Computed values

MgTiAu4 in Cmmm | r2SCAN+SOC | cell volume per atom: 16.9 Å³ per atom
Ti6As in P-31m | PBEsol+DMFT | largest paramagnetic-state d-shell local moment at long times: 0.099 Bohr magnetons | max. instantaneous d moment: 1.672 Bohr magnetons | mass enhancement m*/m: 1.264
Te2O3F2 in P-1, +2% biaxial strain in the (001) plane | r2SCAN+D3(BJ) (remark: doubtful) | unit-cell edge length a: 5.211 angstrom; vs observed: Te2O3F2 (P-1): a = 5.153, b = 6.257, c = 6.888 Å (single crystal, single-crystal X-ray diffraction, on the paper's own axes)
InAl2BN4 in P-42m, +1% (001) biaxial strain | GGA-PBEsol | E(ε) − E(0): 1.907 meV atom⁻¹ | mean in-plane stress σ∥ (positive = tensile): 3.120 GPa